DFT results

Compound	Space group	System	Method	Remark	Cell volume per atom [Å³/atom]	measured
Cu6SeS5	#8	-	rSCAN	-	17.2	-
LaBiSc2O6 (lanthanum bismuth scandium oxide)	#156	P = 2.5 GPa	PBE	-	13.7	-
ZnCu2GeTe4	#121	-	PET-OMat-S (machine-learned potential)	-	28.0	-
Hf3SSe5	#156	P = 2 GPa	PBE+D3(BJ)	-	22.6	-
ZrSiC2	#160	+2.4% (0001) biaxial strain	PET-MAD-S 1.6 (machine-learned potential)	-	13.9	-
CaLi4B2O6	#58	+3% (100) biaxial strain	PET-MAD-S 1.6 (machine-learned potential)	-	10.2	-
InGaPAs	I212121	-1% uniaxial strain along [010]	PBE	-	25.3	-
BaMgF4 (barium magnesium fluoride)	#166	-	SevenNet-0 (machine-learned potential)	-	15.3	BaMgF4 (Cmc21): volume 14.50 Å³/atom (200 K, diffraction)
Sr2ZrSnO6	I4/m	-	MACE-MPA-0 (machine-learned potential)	-	14.0	-
Sn2CdMgPbS5	#107	-	PBE	-	23.5	-
zincite (ZnO)	-	-	PBE	-	12.4	volume 11.90 Å³/atom (293 K, diffraction)
W2HfCN2	#156	-	revTPSS	-	10.7	-
Mg2SSe	#156	-	PBE	-	24.9	-
GeO2	#70	-	rigid-ion Morse (force field)	-	17.1	GeO2 (P42/mnm): volume 9.21 Å³/atom (diffraction)
WRe2	P-3m1	-	PBEsol	-	15.0	-
NbWSe4 (niobium tungsten selenide)	#164	-	PBE+D3(BJ)	-	20.5	-
Zr3O	R32	-	SevenNet-0 (machine-learned potential)	-	18.3	Zr3O (R-3c): volume 17.83 Å³/atom (diffraction)
Hg4SeTe3	#156	-	PBE	doubtful	35.4	-
Al8As7Sb	#25	-	PBEsol	-	23.7	-
rock-salt LaP	-	+1.2% (001) biaxial strain	PET-OMat-S (machine-learned potential)	-	28.3	unstrained LaP (Fm-3m): volume 27.34 Å³/atom (diffraction)
AlSb (aluminum antimonide)	#216	uniaxial strain ε = -0.8% along [110]	r2SCAN	-	29.3	unstrained AlSb (F-43m): volume 28.86 Å³/atom (diffraction)
SnSi2Ge3	#156	uniaxial strain ε = +1% along [0001]	LDA	-	23.1	-
intermetallic CoAg	#187	-3% (11-20) biaxial strain	PBEsol	-	13.4	-
CuAu-ordered Ga2PAs	#115	-	GFN1-xTB (tight binding)	-	23.2	-
Li5NbO5 (lithium niobium oxide)	#12	-	PBE	-	10.0	-
Bi2Te3 (bismuth telluride)	#166	-0.5% (0001) biaxial strain	PBE+D3(BJ)	-	33.3	unstrained Bi2Te3 (R-3m): volume 33.87 Å³/atom (diffraction)
Mg3CdZn4O8 (magnesium cadmium zinc oxide)	#6	+1.5% (001) biaxial strain	MACE-MPA-0+D3(BJ) (machine-learned potential)	-	12.7	-
Ba2SrSi6 (barium strontium silicide)	#164	+1.5% (10-10) biaxial strain	PBEsol	-	24.5	-
InTe (indium telluride)	#194	-	LDA	-	34.2	InTe (Fm-3m): volume 29.22 Å³/atom (diffraction)
MnCd2S3	I-4m2	-	MACE-MPA-0 (machine-learned potential)	-	24.7	-
Ta2NbP3	P-62m	-	PBEsol	-	15.5	-
AuCuO (gold copper oxide)	#67	P = 1.5 GPa	PET-OMat-S (machine-learned potential)	-	15.3	-